First-principles data

In2NAs (space group P3m1) was studied in GGA-PBEsol, where its a-axis lattice constant equals 3.856 Å, its lattice parameter c equals 6.579 Å, its theoretical density equals 6.244 g/cm^3, its mean NN distance equals 2.286 Å and its smallest interatomic separation equals 2.156 Å.
a monoclinic Ga6P3Sb2As(100) slab (space group C2) (6.1 Å film) was studied in r²SCAN, where its electron affinity equals 4.67 eV.
Within GGA-PBE, Se_Te⁰ in trigonal W2Se3Te (space group P3m1) (24-atom cell, from the pure elements) (remark: doubtful: it includes the strain energy of another functional's geometry) is found to have a formation energy of -1.11 eV.
Within GGA-PBEsol, Al_Fe (next to 8 Fe and 4 Ni) in tetragonal Ni2CoFe2 (space group I4mm) (25% Al) (remark: doubtful) is found to have an electronic DOS in a window of about ±0.4 eV centered on the Fermi energy of 1.167 states/eV per atom, a spin polarization near the Fermi level of -44.72 % and a total spin moment ms of the cell of 11.9 μB.
Within r²SCAN, a neutral Cr vacancy in spinel FeCr2S4 (space group Fd-3m) (28-atom cell) is found to have a mean outward NN displacement Δr around the defect of 0.092 Å and a maximum host-atom displacement of 0.142 Å.
Within DFT-LDA, a thin (100)-oriented layer of NiCoSi4 (about 8 Å thick ({110} on the underlying cubic axes), with Ru for the outermost Co) is found to have a WF of 5.07 eV.
Within r²SCAN, a rhombohedral GaLiTe2(11-20) slab (space group R3m) (6.6 Å film) is found to have an ionization energy of 5.67 eV.
Within GGA-PBE, rhombohedral NbTiC2 (space group R-3m) is found to have a formation enthalpy of -0.79 eV atom⁻¹.
When SiO2 (P63/mmc) is measured, the volume is 15.23 Å³/atom (diffraction). high tridymite (SiO2) was studied in GGA-PBE, where its cell volume per atom equals 17.6 Å3/atom.
S_Se⁰ in trigonal Ti2S3Se (space group P3m1) (24-atom cell) was studied in PBE+D3(BJ) (remark: doubtful: the average over energy may be far from the value at the Fermi level itself, and can even change the other way), where its electronic DOS in a window of about ±0.4 eV centered on the Fermi energy equals 0.385 states/eV per atom.
Within PBE+D3(BJ), Ga_Sn in tetragonal SnBaF4 (space group P4/nmm) (1 in 4) is found to have an a-axis lattice constant of 4.343 Å, a lattice parameter c of 10.95 Å, a mean distance between the dopant and its 5 nearest neighbours of 2.057 Å and a change in cell volume per atom of -2.280 %.
Within WC, a sheet of Ta3PtS8 is found to have an electronic DOS in a window of about ±0.4 eV centered on the Fermi energy of 0.533 states/eV per atom.
The (010) surface of Os2P2NCl (space group Pc) (11.2 Å film) was studied in GGA-PBE, where its WF equals 5.04 eV.
A two-dimensional crystal of SnGeHf2O6 was studied in optB88-vdW (remark: doubtful), where its ionization energy equals 5.95 eV.
Within rSCAN, monoclinic PbSnSi2O8 (space group Pm) is found to have a directionally averaged hole effective mass (harmonic mean) of 2.090 m₀.
Within WC, a thin (001)-oriented layer of NiPtCo (about 13 Å thick ({0001} on the underlying hexagonal axes), with Au for the outermost Pt) is found to have a magnetic moment per atom of 0.89 μ_B/atom.
Measurements on MgO (Fm-3m) find an ionisation energy of 6.7 eV (MIES). Within GGA-PBEsol, a h-MgO(10-10) slab (space group P6_3/mmc) (12.1 Å film) is found to have an ionization energy of 5.28 eV.
N substituting for O (site 1 of 5) in Y2GeSiO7 (space group Cm) (1 in 21) was studied in vdW-DF2, where its total spin moment ms of the cell equals 1 μB and its maximum spin magnetic moment on a single atom equals 0.750 μB.
As measured, the (110) surface of GaAs (F-43m) has an ionisation energy of 5.4 eV (single crystal, (110) face, cleaved surface, photoelectric yield spectra). a zinc-blende GaAs(110) slab (space group F-43m) (8.0 Å film) was studied in WC, where its ionization energy equals 4.90 eV.
A sheet of Ge2SeTe (space group P21/m) (2 layers) was studied in rev-vdW-DF2, where its cleavage energy Ecl equals 0.41 J/m2.
Within r2SCAN+D3(BJ), a two-dimensional crystal of rhombohedral BiSbSeTe2 (space group R3m) (1 layer) (remark: doubtful) is found to have an ionization energy of 5.33 eV.
a trigonal SnPb2S2Se(11-20) slab (space group P3m1) (6.4 Å film) was studied in WC, where its ionization energy equals 4.35 eV.
Within DFT-LDA, a two-dimensional crystal of rhombohedral InSbSeTe2 (space group R3m) (2 layers) (remark: doubtful) is found to have an electron affinity of 4.56 eV.
Within LAK, Cr_W in trigonal Mo2W (space group P-3m1) (25% Cr) is found to have an electronic DOS in a window of about ±0.4 eV centered on the Fermi energy of 0.562 states/eV per atom.